DFT results

PBEsol predicts that Rb2PdAsP (space group P21/m) (-1.2% biaxial strain in the (001) plane) (remark: doubtful) has an average electronic part of the relative permittivity of 7.776 and a n_avg (long-wavelength limit, mean over directions) of 2.788.
rVV10 predicts that CrFe4Pt (space group F-43m) (remark: doubtful) has a ΔEf of -0.03 eV per atom.
MS2 gives monoclinic ScInAl2N4 (space group No. 10) a calculated lowest direct band-gap energy E_dir of 2.265 eV.
r²SCAN predicts that tetragonal GaAl4N2P3 (space group No. 119) (remark: doubtful: the gap is so narrow that the bands may be inverted) has a hole effective mass mh* harmonically averaged over directions of 0.320 m_0.
optB88-vdW gives cubic NbCo2Pt (space group No. 225) a magnetization M of 0.14 μ_B/atom.
MS2 predicts that orthorhombic ordered Al0.5In0.5Sc (space group No. 47) has a volume per atom of 20.6 Å^3/atom.
HSE06 predicts that B2 CoAl (space group No. 221) (+2.4% shear, axes [110] and [001]) has a lowest zone-centre optic mode frequency (negative when imaginary) of 323.7 cm^-1.
r²SCAN predicts that Ca3Zn3BiAs2H3 (space group R3) has a hole effective mass mh* harmonically averaged over directions of 0.396 m_0.
DD-r2SCANH predicts that monoclinic CsVBr6 (space group No. 12) has a calculated Eg of 1.46 eV.
HSE06 predicts that monoclinic Ca2SnGeS4 (space group No. 10) (remark: without LO-TO splitting) has an ω_max(Γ) of 266 cm^-1.
SCAN+rVV10 predicts that monoclinic Mg2La2CuAgP4 (space group No. 8) (remark: doubtful: it includes the strain energy of another functional's geometry) has a ΔEf of -1.04 eV per atom.
PET-MAD-S 1.6+D3(BJ) (machine-learned potential) gives monoclinic Li6Au2IBr3 (space group No. 5) a lowest zone-centre optic mode frequency (negative when imaginary) of -26.43 cm^-1.
r2SCAN+rVV10 gives tetragonal AgCr2BiF8 (space group No. 97) a largest atomic spin magnetic moment of 3.250 Bohr magnetons.
HSEsol+SOC predicts that rhombohedral Hf2V3Co (space group No. 166) has an average DOS within approximately ±0.2 eV of the Fermi level of 0.326 states/eV per atom.
r²SCAN predicts that trigonal CdSnSeO6 (space group No. 149) has a hole effective mass mh* harmonically averaged over directions of 1.388 m_0.
HSE06 predicts that alpha-Si3N4 (space group No. 159) (+6.75% shear, axes [0001] and [11-20]) has a calculated Eg of 5.91 eV. Experiment gives unstrained Si3N4 (P31c) an optical gap of 5.6 eV (powder, diffuse reflectance edge).
MACE-MPA-0 (machine-learned potential) gives Mg2TiNbO6 (space group R3) an elastic tensor component C44 of 79.61 GPa, a Poisson's ratio (Voigt–Reuss–Hill average) of 0.301, a longitudinal wave velocity of the polycrystalline aggregate of 7.888 km/s, a polycrystalline transverse sound velocity of 4.208 km/s and a ΘD (elastic) of 629.2 K.
r²SCAN predicts that ε-Bi2O3 has a static relative permittivity of 31.1. When Bi2O3 (P21/c) is measured, the static permittivity is 18.2 (298 K, at 2 MHz).
revTPSS predicts that tetragonal YTi2N3 (space group No. 139) has a volume per atom of 11.2 Å^3/atom.
PBEsol gives MgS (space group Pmmn) a lowest zone-centre optic mode frequency (negative when imaginary) of 53.69 cm^-1, a Tr(κL)/3 at room temperature of 8.772 W m⁻¹ K⁻¹ and an isotopically pure lattice thermal conductivity κ_pure at room temperature, averaged over x, y and z of 8.954 W m⁻¹ K⁻¹.
PBEsol gives orthorhombic HfPd (space group No. 63) a volume per atom of 18.1 Å^3/atom.
rVV10 predicts that monoclinic WTlOBr4 (space group No. 12) (+0.8% (100) biaxial strain) has an average DOS within approximately ±0.2 eV of the Fermi level of 0.911 states/eV per atom, an elastic strain energy of 1.452 meV atom⁻¹ and a half-trace of the in-plane stress tensor (compression negative) of 1.061 GPa.
MACE-MPA-0 (machine-learned potential) gives monoclinic SrBiBS4 (space group No. 12) (-2.4% (100) biaxial strain) a volume per atom of 23.3 Å^3/atom.
PET-OMAD-S (machine-learned potential) gives trigonal MgCdSSe (space group No. 156) (-1.5% (0001) biaxial strain) a Tr(κL)/3 at room temperature of 7.123 W m⁻¹ K⁻¹, a 300 K lattice thermal conductivity (LTC) transverse to the c axis of 7.607 W m⁻¹ K⁻¹, a c-axis phonon thermal conductivity κph at room temperature of 6.156 W m⁻¹ K⁻¹ and an isotopically pure lattice thermal conductivity κ_pure at room temperature, averaged over x, y and z of 7.317 W m⁻¹ K⁻¹.